Computed values

[DFT (PBEsol)] BaCaSn2O6 in I-42m: V/N = 13.4 Å^3/atom
[rVV10] WMo₃Se₂Te₆ in P3m1: V/N = 25.2 Å^3/atom
[DFT (PBEsol)] Ca₃WO₆ in R-3: V/N = 13.7 Å^3/atom; vs measured: Ca3WO6 (P21/c): volume 12.91 Å³/atom (diffraction)
[DFT (PBEsol)] InBAsSb in Pmm2, +0.5% biaxial strain in the (001) plane: V/N = 22.4 Å^3/atom
[DFT (PBE)] WP in P-6m2: V/N = 14.7 Å^3/atom; vs measured: WP (Pnma): volume 14.39 Å³/atom (diffraction)
[rVV10] ScCl₃ in R-3: V/N = 25.7 Å^3/atom; vs measured: volume 26.11 Å³/atom (293 K, diffraction)
[PET-OMAD-S (machine-learned potential)] In₅GaAs₆ in Pm, +1.5% isotropic strain within the (010) plane: V/N = 27.9 Å^3/atom
[DFT (PBE)] ZrTiO4 in Cmmm: V/N = 11.9 Å^3/atom
[DFT (PBE)] HfTiZr₂O₈ in I-42m, uniaxial strain ∥ [001]: -1.5%: V/N = 11.1 Å^3/atom
[DFT (PBE)] rock-salt TiN: V/N = 9.6 Å^3/atom; vs measured: volume 9.51 Å³/atom (diffraction)
[DFT-LDA] cubic Sr2NiWO6 in Fm-3m (remark: doubtful: the run may have ended in a false, metastable or unconverged electronic or spin state): V/N = 11.6 Å^3/atom; vs measured: Sr2NiWO6 (I4/m): volume 12.22 Å³/atom (diffraction)
[DFT (r2SCAN)] HfTiO₄ in P2₁, uniaxial strain ∥ [001]: +3%: V/N = 10.7 Å^3/atom
[DFT (PBEsol)] Cr3Si-type Nb₃Si: V/N = 16.2 Å^3/atom; vs measured: Nb3Si (Pm-3m): volume 18.79 Å³/atom (diffraction)
[PET-OMat-S+D3(BJ) (machine-learned potential)] Bi2Se3 in Pnma: V/N = 27.3 Å^3/atom; vs measured: volume 28.11 Å³/atom (diffraction)
[DFT (PBEsol)] Nb2BAs in P63/mmc: V/N = 14.6 Å^3/atom
[RPBE] PbAl₂TiO₆ in I-42m: V/N = 10.7 Å^3/atom
[DFT (PBE)] KHAs2O6 in P21/c: V/N = 14.2 Å^3/atom; vs measured: volume 13.29 Å³/atom (293 K, diffraction)
[revPBE+D3] wurtzite ZnO in P6₃mc: V/N = 12.4 Å^3/atom; vs measured: volume 11.90 Å³/atom (298 K, diffraction)
[DFT-LDA] tetragonal PbTiO₃, +2.4% isotropic strain within the (001) plane: V/N = 12.2 Å^3/atom; vs measured: unstrained PbTiO3 (P4mm): volume 12.63 Å³/atom (diffraction)
[DFT (r2SCAN)] PtPdSi₂ in Pmc2₁, uniaxial strain ∥ [001]: +2%: V/N = 15.1 Å^3/atom
[DFT (PBEsol)] Na₂MnF₆ in Fm-3m: V/N = 12.4 Å^3/atom
[DFT (PBE)] Ni7Si4 in P-6m2: V/N = 11.6 Å^3/atom
[CHGNet 0.3.0+D3(BJ) (machine-learned potential)] vacancy-ordered double perovskite Rb2SnBr6 in Fm-3m, -1.5% biaxial strain in the (001) plane: V/N = 33.5 Å^3/atom
[DFT (PBEsol)] Y₃AlN₄ in I4/mmm, Immm ordering, 50% unlike pairs: V/N = 13.4 Å^3/atom